DFT results

tetragonal bismuth oxyselenide in I4/mmm by r2SCAN meta-GGA -> directional harmonic mean hole mass ⟨1/m$_h$*⟩⁻¹ 0.513 m_0; vs experimental value: hole mass 2.41 m_e (single crystal, longitudinal, ARPES)
monoclinic C$_4$O$_2$Se$_4$ in P2$_1$/c, -0.75% biaxial strain in the (010) plane by EV93 -> directional harmonic mean hole mass ⟨1/m$_h$*⟩⁻¹ 3.831 m_0